At the DFT (PBEsol) level, BiSb (space group R3m) (+4.5% biaxial strain in the (11-20) plane) shows a (11-20) out-of-plane strain of -2.612 %. As measured, AlP (F-43m) has a band gap of 2.45 eV (300 K, indirect). According to GW (G0W0 from PBE), zinc-blende AlP (space group F-43m) has a calculated bandgap of 2.40 eV. According to DFT (PBEsol), trigonal AuCuSn<sub>2</sub> intermetallic (space group P-3m1) has a cell length a of 4.225 Å, a c-axis length of 15.83 Å, a D<sub>calc</sub> of 10.13 g cm⁻³, an average nearest-neighbor distance of 2.660 Å, a d<sub>min</sub>(Au–first shell) of 2.619 Å and a d<sub>max</sub> from Au to its first coordination shell of 2.857 Å. According to optB88-vdW, NbWTe4 (space group P-6m2) (+1% biaxial strain in the (0001) plane) has a calculated bandgap of 0.00 eV. According to DFT (PBE), cubic zinc cadmium oxide (ZnCd<sub>3</sub>O<sub>4</sub>) (space group P-43m) (biaxially strained by -0.5% in the (001) plane) has a strain energy of 0.143 meV per atom and a half-trace of the in-plane stress tensor (compression negative) of -0.275 GPa. According to SevenNet-l3i5 (machine-learned potential), tetragonal lead zirconium hafnium oxide (Pb<sub>2</sub>ZrHfO<sub>6</sub>) (space group P4mm) has a V/N of 14.9 Å³ per atom. At the DFT (PBEsol) level, monoclinic ZrHfSiGe (space group Pm) (keeping the ZrTiSiGe lattice) shows a DOS within ~0.2 eV of E<sub>F</sub> of 0.212 states/eV per atom. According to DFT (PBE), monoclinic TaSbO<sub>5</sub> (space group P2/m) (remark: doubtful: it includes the strain energy of another functional's geometry) has an E<sub>f</sub> of -1.97 eV atom⁻¹. According to DFT (PBE), trigonal strontium vanadium tin sulfide (Sr<sub>2</sub>VSnS<sub>6</sub>) (space group P-3m1) (at 1.5 GPa) has a total magnetic moment per atom of 0.10 Bohr magnetons per atom. According to EAM (force field), orthorhombic Fe<sub>2</sub>PtNi intermetallic (space group Pmmm) (biaxially strained by +1% in the (001) plane) has a V/N of 11.9 Å³ per atom. At the DFT (PBEsol) level, trigonal GeSi<sub>7</sub>C<sub>8</sub> (space group P3m1) (uniaxial strain ∥ [0001]: +1%) shows a V/N of 10.6 Å³ per atom. When PdTe2 (P-3m1) is measured, a = 4.037, c = 5.132 Å (merenskyite) and the density is 8.3 g/cm³ (Cd(OH)2 (C6) type, single crystal, X-ray density). At the DFT (PBEsol) level, 1T-palladium ditelluride shows a cell length a of 4.040 Å, a c-axis length of 5.064 Å, a D<sub>calc</sub> of 8.389 g cm⁻³, an average nearest-neighbor distance of 2.697 Å, a d<sub>min</sub>(Te–first shell) of 2.697 Å and a d<sub>max</sub> from Te to its first coordination shell of 2.697 Å. According to DFT (PBEsol), orthorhombic TiMnGa<sub>2</sub> intermetallic (space group Cmmm) (biaxially strained by +2.25% in the (001) plane) has a d<sub>max</sub> from Ga to its first coordination shell of 2.820 Å and a (001) out-of-plane strain of -2.142 %. At the AM05 level, hexagonal Ag<sub>3</sub>Cd intermetallic (space group P6<sub>3</sub>/mmc) (uniaxial strain ∥ [0001]: +1.5%) shows a calculated bandgap of 0.00 eV. At the DFT (PBE) level, monoclinic SnSi<sub>2</sub>O<sub>6</sub> (space group C2) (at 6 GPa) shows a calculated bandgap of 3.37 eV. According to DFT (PBEsol), CuPt-ordered GaAlAs<sub>2</sub> has a cell length a of 4.022 Å, a c-axis length of 19.70 Å, a D<sub>calc</sub> of 4.450 g cm⁻³ and an average nearest-neighbor distance of 2.461 Å. At the PBE0@PBE level, K2Hg3Si2S8 (space group C2) shows a calculated minimum direct band gap of 3.870 eV. Experiment gives InTe (I4/mcm) a bulk modulus of 28.7 GPa (high-pressure diffraction). At the r2SCAN+rVV10 level, hexagonal InTe (indium(II) telluride) (space group P6<sub>3</sub>/mmc) shows a bulk modulus B of 23 GPa. As measured, TiO2 (P42/mnm) has a highest zone-centre phonon of 826 cm⁻¹ (rutile, single crystal, B2g mode). According to DFT (PBE), rutile (titanium(IV) oxide) (remark: without LO-TO splitting) has a highest phonon wavenumber at q = 0 (without LO–TO splitting) of 771 1/cm. At the SCAN level, cubic silver cadmium nickel selenide (Ag<sub>3</sub>CdNiSe<sub>4</sub>) (space group P-43m) (remark: doubtful: it includes the strain energy of another functional's geometry) shows an E<sub>f</sub> of -0.06 eV atom⁻¹. At the DFT (PBE) level, monoclinic hafnium molybdenum tin sulfide (HfMo<sub>2</sub>SnS<sub>8</sub>) (space group C2/m) shows a DOS within ~0.4 eV of E<sub>F</sub> of 0.506 states/eV per atom. According to PET-OMat-S (machine-learned potential), Sr2TiSnO6 (space group Fm-3m) has a V/N of 13.1 Å³ per atom. According to r2SCAN meta-GGA, monoclinic TiNiGeSi (space group Pm) (remark: doubtful: it includes the strain energy of another functional's geometry) has an E<sub>f</sub> of -0.36 eV atom⁻¹. According to DFT (PBEsol), trigonal indium gallium aluminum nitride (In<sub>3</sub>GaAl<sub>2</sub>N<sub>6</sub>) (space group P3m1) (biaxially strained by +1% in the (10-10) plane) has a strain energy of 2.301 meV per atom and a half-trace of the in-plane stress tensor (compression negative) of 2.922 GPa.